When BaYNaTe3 in Cmcm is calculated with PET-OMAD-S (machine-learned potential), the Hill-averaged shear modulus GH is 17.89 GPa, the isotropic Young's modulus in the Voigt–Reuss–Hill (VRH) scheme is 45.22 GPa, the Poisson's ratio (Hill) is 0.264, the vL (polycrystal) is 3.227 km s⁻¹, the transverse wave speed cT in a polycrystalline solid is 1.829 km s⁻¹ and the elastic Debye temperature θD is 189.3 K. We ran r2SCAN on HfZrNi8As4 in Cmmm (+2% biaxial strain in the (100) plane) and found that its a is 9.725 angstrom, its b-axis lattice constant is 10.13 angstrom, its c lattice constant is 3.797 angstrom, its D_calc is 9.222 g/cm³, its average nearest-neighbor distance ⟨dNN⟩ is 2.409 angstrom and its shortest bond length from Ni to its first coordination sphere is 2.334 angstrom. When Co5PtCu in I4mm is calculated with EAM (force field), the C44 is 95.88 GPa, the Poisson's ratio (Hill) is 0.353, the vL (polycrystal) is 4.679 km s⁻¹, the transverse wave speed cT in a polycrystalline solid is 2.230 km s⁻¹ and the elastic Debye temperature θD is 328.6 K. We ran r2SCAN on BaCaSeTe in Cm and found that its average volume per atom is 34.6 A^3/atom. When ZnMoF6 in R-3 is calculated with PBEsol, the maximum local spin moment is 1.685 μ_B. When RuCo3NiAg3 in P1 (P1 order with 40% unlike pairs) is calculated with r2SCAN, the near-Fermi-level density of states (DOS, window half-width ≈ 0.4 eV) is 0.784 states/eV per atom, the spin polarization near EF is -57.97 % and the maximum local spin moment is 2.066 μ_B. We ran SCAN on Au2SiSe3 in Cmc21 and found that its average electron effective mass is 0.42 m₀. When Sc2Ir4SnGe in P4/nmm is calculated with PET-OMat-S (machine-learned potential), the average volume per atom is 16.2 A^3/atom. When Ag4ZrTe4 in I-42m is calculated with TASK, the calculated minimum vertical band gap is 2.388 eV. As measured, HfSi (Pnma) has a volume of 16.97 Å³/atom (diffraction). When FeB-type HfSi in Pnma is calculated with PET-OMat-S (machine-learned potential), the average volume per atom is 17.2 A^3/atom. When Cd4HgSe2Te3 in R3m (+3.6% uniaxial deformation along [11-20]) is calculated with r2SCAN-L, the calculated electronic band gap is 0.18 eV. We ran SevenNet-l3i5 (machine-learned potential) on MnFe3Pd3Ni in Pmm2 (biaxially strained by +2.4% in the (001) plane) and found that its average volume per atom is 13.6 A^3/atom. When Ca2Co2Cu in Immm (moments aligned in the same direction) is calculated with PBEsol (remark: doubtful), the magnetic moment per atom is 0.30 Bohr magnetons per atom. We ran GFN1-xTB (tight binding) on Ir7Pt in Fmm2 (+1.5% uniaxial strain along [001]) and found that its total energy per atom referenced to zero strain is 2.812 meV per atom and its stress along the uniaxial loading direction (positive for tension) is 3.303 GPa. We ran rev-vdW-DF2 on ZnSiN2 in P-6m2 and found that its near-Fermi-level density of states (DOS, window half-width ≈ 0.2 eV) is 0.284 states/eV per atom and its mean carrier speed at the Fermi energy is 4.921 10⁵ m/s. We ran r2SCAN on Ruddlesden-Popper Ba2ZrO4 and found that its heat of formation is -3.43 eV per atom.